According to GW (G₀W₀@r²SCAN), vacancy-ordered double perovskite Cs2PtCl6 (space group Fm-3m) has a calculated smallest direct gap of 4.551 eV. As measured, Cs2PtCl6 (Fm-3m) has an optical gap of 2.16 eV (powder).
At the HSE06 level, the Rh-Al compound Rh3Al4 (space group #166) (remark: doubtful: it includes the strain energy of another functional's geometry) shows a formation energy of -1.1 eV per atom.
At the PBEsol level, sodium barium zinc antimonide (NaBaZnSb) (space group #216) shows a shear modulus (Hill average) of 13.12 GPa, a Young's modulus (Hill average) of 34.03 GPa, an elastic constant C11 of 45.38 GPa, an elastic constant C12 of 19.13 GPa and an elastic constant C44 of 13.12 GPa.
According to r²SCAN, the Ir-Co-Ti compound IrCo6Ti5 (space group #65) (using the IrCo6Ni5 cell parameters) has a mean distance to the nearest neighbour of 2.456 Å and a mean distance from the Ti site to its 12 nearest neighbours of 2.503 Å.
At the PBEsol level, the Zr-Pd compound Zr9Pd11 (space group #87) (under 16 GPa) shows a volume of 16 Å³ per atom.
At the PBEsol level, Gd6GeTe3Se2 (space group #12) (remark: not the ground state) shows a bulk modulus of 66 GPa.
According to LDA, RuSi (space group Fm-3m) (remark: doubtful: it includes the strain energy of another functional's geometry) has a formation energy of 0.0 eV per atom. In experiments on RuSi (phase not stated), the formation enthalpy is -15.9 kcal/mol, or -0.345 eV/atom (298 K).
According to rev-vdW-DF2, Hf2TiSnTe6S2 (space group P2/m) has a formation energy of -0.8 eV per atom.
According to r²SCAN, CsCl-type barium monoselenide has an electron effective mass of 0.36 electron masses.
At the PBEsol level, LaAlP2O6 (space group #166) (under 10 GPa) (remark: doubtful) shows a hole mass (harmonic mean over directions) of 2.928 m_e.
According to MACE-MPA-0 (machine-learned potential), SrYMg4Pd2 (space group Amm2) has a shear modulus (Hill average) of 23.05 GPa, a Young's modulus (Hill average) of 59.85 GPa, a Poisson's ratio (Hill average) of 0.298, a longitudinal speed of sound in a polycrystal of 4.332 km/s, a transverse speed of sound in a polycrystal of 2.323 km/s and an elastic Debye temperature of 269.1 K.
According to HISS, iron ruthenium boride (Fe2RuB3) (space group #155) has a volume of 8 Å³ per atom.
At the PBEsol+D3(BJ) level, L12 TiPt3 (space group Pm-3m) (-2% uniaxial strain along [110]) shows an energy relative to the unstrained cell of 7.533 meV/atom and a uniaxial stress, positive in tension of -8.747 GPa.
According to GW (G₀W₀@HSE06), ε-InSe (space group P-6m2) (+3.6% uniaxial strain along [11-20]) has a calculated band gap of 1.3 eV. Experimentally, unstrained InSe (P-6m2) has a band gap of 1.31 eV (4 K, near-band-edge photoluminescence peak).
At the PBEsol level, the Au-Ag compound Au3Ag4 (space group #71) shows a formation energy of -0.1 eV per atom.
At the AM05 level, copper antimonide (CuSb) (space group #11) (under 8 GPa) shows a density of states within about 0.2 eV of the Fermi level of 0.384 states/eV per atom and a mean Fermi velocity of 10.01 10⁵ m/s.
According to r²SCAN, Fe3GeO4 (space group #121) (under 1.5 GPa) (remark: not the ground state) has a volume of 13 Å³ per atom.
According to r²SCAN, purple plague (gold dialuminide) ((111)-plane biaxial strain: +2%, cell clamped out of plane) has a mean distance to the nearest neighbour of 2.623 Å, a shortest distance from Au to its first shell of neighbours of 2.623 Å and a longest distance from Au to its first shell of neighbours of 2.639 Å.
According to BEEF-vdW, VTe2 (space group P63mc) (+2.25% biaxial strain in the (0001) plane) has a magnetic moment of 0.4 μB per atom.
According to PET-OMat-S (machine-learned potential), the Mn-Fe-Pd-Ni compound Mn2FePdNi2 (space group #156) has a formation energy of 0.0 eV per atom.
According to HSE06, calcium lithium antimonide (CaLi4Sb2) (space group #166) has an electron effective mass of 0.34 electron masses.
At the AFQMC level, strontium difluoride (space group #129) shows a cohesive energy of 5.258 eV/atom. Experiment gives SrF2 (Fm-3m) a cohesive energy of 368.3 kcal/mol.
According to rVV10, C6H10Br2HgN2S4 (space group #2) (under 1.5 GPa) has a hole mass (harmonic mean over directions) of 2.485 m_e.
At the HSE06 level, the Sr-Pd-Ga compound SrPd5Ga2 (space group #71) (ε_biax = +2.4% in the (100) plane) shows a density of states within about 0.2 eV of the Fermi level of 0.251 states/eV per atom, an energy relative to the unstrained cell of 9.722 meV/atom and a mean in-plane stress, positive in tension of 3.378 GPa.